Calculations on MgZrSi2O7 (space group C2) with r2SCAN yield a theoretical largest energy gap near the Fermi level of 5.087 eV and a theoretical energy of the lowest unoccupied state relative to the highest occupied state of 5.087 eV.

With DSH, we obtain for ordered Mg1.5Cd0.5SnO4 (space group #12) a theoretical largest energy gap near the Fermi level of 4.640 eV and a theoretical energy of the lowest unoccupied state relative to the highest occupied state of 4.640 eV.

With MS0, we obtain for beta-InSe a theoretical largest energy gap near the Fermi level of 0.857 eV and a theoretical energy of the lowest unoccupied state relative to the highest occupied state of 0.857 eV. In the lab, it shows a band gap of 1.27 eV (300 K, optical absorption).

Calculations on a neutral Pd vacancy in a sheet of PdCl2 (36-atom cell) with TASK yield a theoretical largest energy gap near the Fermi level of 0.522 eV and a theoretical energy of the lowest unoccupied state relative to the highest occupied state of 0.522 eV.

Calculations on ordered Cd0.375Zn0.625Se (space group #25) with HSE06 yield a theoretical largest energy gap near the Fermi level of 1.914 eV and a theoretical energy of the lowest unoccupied state relative to the highest occupied state of 1.914 eV.

Calculations on a Co_Ru center in RuTlF6 (space group #148) (1-in-4 replacement) with HSE06 (remark: doubtful) yield a theoretical largest energy gap near the Fermi level of 0.808 eV.

With r2SCAN, we obtain for RbTlS5 (space group Cm) a theoretical largest energy gap near the Fermi level of 1.653 eV and a theoretical energy of the lowest unoccupied state relative to the highest occupied state of 1.653 eV.

Calculations on In substituting for Sn (site 2 of 2) in Hf3Sn2S5Se5 (space group P3m1) (1 in 6) with r2SCAN+rVV10 (remark: doubtful: the moment doesn't fit the electron count, so bands are partly filled on this k-mesh) yield a theoretical largest energy gap near the Fermi level of 0.438 eV and a theoretical energy of the lowest unoccupied state relative to the highest occupied state of 0.000 eV.